| Compound | Space group | Case | Functional | Remark | Result | experiment |
|---|---|---|---|---|---|---|
| TiRe₄OsN₂ | P3m1 | - | DFT (PBEsol) | - | atomic volume 12 Å^3/atom | - |
| strontium yttrium oxide | Fd3̄m | gap: G0W0, wavelength: 589, thickness: 500 | G0W0@r²SCAN | - | theoretical G0W0 band gap used for the scissor correction of the spectrum 5.90 eV | SrY2O4 (Pnma): band gap = 6.1 eV (vacuum-ultraviolet reflectance) |
| TlSbO₂ | P2/c | - | r²SCAN+rVV10 | - | atomic volume 20 Å^3/atom | - |
| (101̄1) BaPt₃ surface | R3̄m | - | r2SCAN meta-GGA | - | surface formation energy 1.1 J m-2 | - |
| (103) CsPd₂PbSn surface | I4mm | - | DFT (PBE) | perhaps lowered by a distortion | surface formation energy 0.3 J m-2 | - |
| tetragonal bismuth oxybromide | - | - | the Wannier-Mott model (on r²SCAN's masses and permittivity) | by the Wannier-Mott model | theoretical excitonic binding energy entering the optical bandgap 0.11 eV | - |
| sulvanite-type Cu3TaSe4 | P-43m | - | r2SCAN meta-GGA | - | ρ_calc 6.28 g/cc; formation energy ΔE_cp relative to the most competing phases -91 meV/atom; cohesive energy E_c 4.31 eV atom⁻¹ | - |
| Cu₂Be₂Te₃ | I4̄m2 | - | HSE06+D3 | - | formation energy per atom -0.2 eV atom⁻¹ | - |
| WSe2 with 20% WS2, doped with 10^20.61 cm⁻³ Ta, grown at 1100 °C with anion share 0.8 | - | - | VASP (PBEsol with hybrid band edges) | - | log10 of the hole concentration in cm⁻³ 20.61; acceptor level above the valence band maximum 0.167 eV; dopant supersaturation -0.0333 eV | - |
| Si: silicon with 1 C, 1 O and 2 Si added, structure 4327b4 | - | - | Our DFT code (PBEsol) | - | energy relative to the starting structure 0.39 eV | - |
| C-face 3C-SiC(111) terminated with 2/3 ML NC and 1/3 ML P under +2.5% strain | - | - | DFT (PBEsol) | counted from the hydrogen-terminated face | induced surface stress Δσ_s -5.19 N/m | - |
| Zn₂Ga₂S₅ | C2 | - | r²SCAN+rVV10 | - | atomic volume 20 Å^3/atom | - |
| SiO2: α-quartz with 1 B, 2 O and 1 H added, structure b1cd42 | - | - | r2SCAN meta-GGA | - | energy relative to the starting structure -14.52 eV | - |
| ScHf2Po3Te3 | P-31m | - | r²SCAN+rVV10 | - | atomic volume 32 Å^3/atom | - |
| Y₂Ni₆In | I4₁/amd | - | r2SCAN meta-GGA | - | ρ_calc 8.16 g/cc; cohesive energy E_c 4.63 eV atom⁻¹; electronic density of states at the Fermi level N(E_F) 0.834 per eV per atom | - |
| perovskite potassium tantalate | - | - | HSE06 hybrid DFT | - | theoretical bandgap 3.6 eV | band gap = 3.4 eV |